{"formula": "NbScSrBaO₆", "sg": "Cm", "case": "-0.5% biaxial strain parallel to (001)", "xc": "PBEsol", "volume [Å³/atom]": 13.3}
{"formula": "WOCl₄ (tungsten(VI) oxytetrachloride)", "sg": "I4", "xc": "rVV10", "volume [Å³/atom]": 23.1, "measured": "volume 23.94 Å³/atom (diffraction)"}
{"formula": "SnSe (tin(II) selenide)", "sg": "I4/m", "xc": "optPBE-vdW", "volume [Å³/atom]": 34.9, "measured": "SnSe (Fm-3m): volume 27.27 Å³/atom (diffraction)"}
{"formula": "orthorhombic Cu2GeSe3", "sg": "Imm2", "xc": "r²SCAN", "volume [Å³/atom]": 21.6, "measured": "Cu2GeSe3 (Cc): volume 21.48 Å³/atom (293 K, diffraction)"}
{"formula": "YGe₃", "sg": "Cmcm", "case": "under uniaxial strain of -2% in the [010] direction", "xc": "CHGNet 0.3.0 (machine-learned potential)", "volume [Å³/atom]": 21.1}
{"formula": "Mg₂PAt", "sg": "I4̄2d", "xc": "r²SCAN", "volume [Å³/atom]": 31.5}
{"formula": "Na2CaHfTe4", "sg": "P2/m", "xc": "optB88-vdW", "volume [Å³/atom]": 30.6}
{"formula": "Zn₃CdMgO₅", "sg": "Imm2", "xc": "HSE06", "volume [Å³/atom]": 12.7}
{"formula": "Sc₃SbS₃", "sg": "Cm", "xc": "r²SCAN", "volume [Å³/atom]": 32.0}
{"formula": "Nb₂O₅ (niobia)", "sg": "Pmmn", "xc": "r²SCAN+D3(BJ)", "volume [Å³/atom]": 13.9, "measured": "Nb2O5 (C2/c): volume 11.91 Å³/atom (diffraction)"}
{"formula": "AlGa₃PSb₃", "sg": "Cm", "case": "-2% biaxial strain parallel to (010)", "xc": "r²SCAN+D4", "volume [Å³/atom]": 25.6}
{"formula": "Al₂Ga₃N₄P", "sg": "R3m", "case": "+1% biaxial strain parallel to (101̄0)", "xc": "r²SCAN+D3(BJ)", "volume [Å³/atom]": 12.5}
{"formula": "Zn2PBr", "sg": "I-42d", "case": "-0.5% uniaxial strain along [001]", "xc": "r²SCAN", "volume [Å³/atom]": 23.4}
{"formula": "GaNiPd", "sg": "P4/nmm", "xc": "r²SCAN+rVV10", "volume [Å³/atom]": 13.2}
{"formula": "BiNi₄In₄Sb₃", "sg": "P4̄3m", "xc": "r²SCAN", "volume [Å³/atom]": 20.5}
{"formula": "FeCo2Ga4", "sg": "I4/mmm", "xc": "SevenNet-l3i5 (machine-learned potential)", "volume [Å³/atom]": 13.3}
{"formula": "Al₃Cu₂AuZrSc₂", "sg": "Amm2", "xc": "HSE06", "volume [Å³/atom]": 17.4}
{"formula": "IrHfLiGe", "sg": "F4̄3m", "xc": "r²SCAN", "volume [Å³/atom]": 15.0}
{"formula": "Nb₂Ge", "sg": "P4/nmm", "xc": "PET-MAD-S 1.6 (machine-learned potential)", "volume [Å³/atom]": 17.1}
{"formula": "ZrHfSe₁₀", "sg": "Amm2", "xc": "SCAN+rVV10", "volume [Å³/atom]": 26.0}
{"formula": "BiCsSTe", "sg": "R3m", "xc": "PBEsol", "volume [Å³/atom]": 34.3}
{"formula": "AgMnInS3", "sg": "P1", "case": "+1% biaxial strain in the (001) plane", "xc": "PBEsol", "volume [Å³/atom]": 22.6}
{"formula": "Na₂GeN₂", "sg": "I4/mmm", "case": "-0.75% biaxial strain parallel to (100)", "xc": "HSE06", "volume [Å³/atom]": 16.3}
{"formula": "Y3Zr3SbAs5", "sg": "Cm", "xc": "HSE12", "volume [Å³/atom]": 22.7}